Simulation summary

Compound, Space group, Theory, Remark, Volume [Å³ per atom], expt.
Ba₃Al₃Si₂Ge, "R32, no. 155", DFT (PBE), -, 28, -
IrCu₂Al₃, "Cmmm, no. 65", PET-OMat-S (machine-learned potential), -, 13, -
potassium tetrafluoroaluminate, "I4̄m2, no. 119", DFT (PBEsol), -, 16, KAlF4 (P4/mbm): volume = 13.04 Å³/atom (diffraction)
magnesium telluride, "P6₄22, no. 181", DFT (r2SCAN), -, 30, MgTe (P63mc): volume = 32.42 Å³/atom (diffraction)
4H-cadmium iodide, "P6₃mc, no. 186", MACE-MPA-0+D3(BJ) (machine-learned potential), -, 35, CdI2 (P3m1): volume = 35.48 Å³/atom (diffraction)
ordered Mg₀.₅Cd₀.₅Te, "P3m1, no. 156", PET-OMat-S (machine-learned potential), -, 35, -
Zn₂CdMn₃Te₆, "P312, no. 149", DFT (PBE), not the ground state, 25, -
PtNiSi₂, "P4mm, no. 99", PET-OMat-S (machine-learned potential), -, 13, -
hafnium ditelluride, "C2/m, no. 12", PBE+D3(BJ), -, 29, -
YScNb2O8, P2, r2SCAN+D3(BJ)-ATM, -, 12, -
ordered Ga₀.₅Al₀.₅N, "P3m1, no. 156", DFT (PBEsol), -, 11, -
Pb₂SO₅, "C2/m, no. 12", SevenNet-l3i5 (machine-learned potential), -, 17, volume = 15.39 Å³/atom (diffraction)